DFT results

In the lab, GeSe (orthorhombic (GeS-type, Pnma)) shows an ionisation energy of 5.47 eV (photoemission). At the r²SCAN+D4 level, GeSe (0001) (space group R-3m, No. 166) shows a valence band maximum below the vacuum level of 4.58 eV.

At the r²SCAN+rVV10 level, YCdAsSe (0001) (space group P-3, No. 147) shows a valence band maximum below the vacuum level of 6.14 eV.

At the DFT (r2SCAN) level, Ca4Cd3ZnHf8O24 (010) (space group Pm, No. 6) shows a valence band maximum below the vacuum level of 5.96 eV.

According to DFT (r2SCAN), the (11-24) surface of NiAs-type MgTe (space group P63/mmc) has a valence band maximum below the vacuum level of 5.28 eV.

According to r²SCAN+rVV10, SrZnPbAs2 (0001) (space group R-3m, No. 166) has a valence band maximum below the vacuum level of 3.82 eV.

According to DFT (r2SCAN), the (102) surface of In3AlAs4 (space group I-42m) has a valence band maximum below the vacuum level of 5.25 eV.

At the DFT (r2SCAN) level, the (001) surface of AgInZrF8 (space group P-1) shows a valence band maximum below the vacuum level of 7.48 eV.

According to r²SCAN+rVV10, Y6Mg3O2N2Se6F2 (-212) (space group P-1, No. 2) has a valence band maximum below the vacuum level of 4.95 eV.

At the r²SCAN+rVV10 level, Ag2CdSnSe2S2 (100) (space group C2, No. 5) shows a valence band maximum below the vacuum level of 5.44 eV.

At the DFT (r2SCAN) level, the (010) surface of InNbO4 (space group P2/c) shows a valence band maximum below the vacuum level of 7.31 eV.

At the r²SCAN+rVV10 level, the (120) face of TlO(OH) (space group Pmn21, No. 31) shows a valence band maximum below the vacuum level of 6.36 eV.

At the DFT (r2SCAN) level, KCuThSeS2 (010) (space group Cmcm, No. 63) shows a valence band maximum below the vacuum level of 3.18 eV.

According to DFT (r2SCAN), Ti4RuO10 (100) (space group P42/mnm, No. 136) has a valence band maximum below the vacuum level of 6.20 eV.

According to r²SCAN+rVV10, the (30-32) surface of In2TeO6 (space group P321) has a valence band maximum below the vacuum level of 6.67 eV.

At the r²SCAN+rVV10 level, the (11-2) surface of Y5Ta2O12 (space group C2/m) shows a valence band maximum below the vacuum level of 3.02 eV.

According to r²SCAN+rVV10, the (001) surface of AuGa2AlAs2Te2 (space group P-4m2) has a valence band maximum below the vacuum level of 5.19 eV.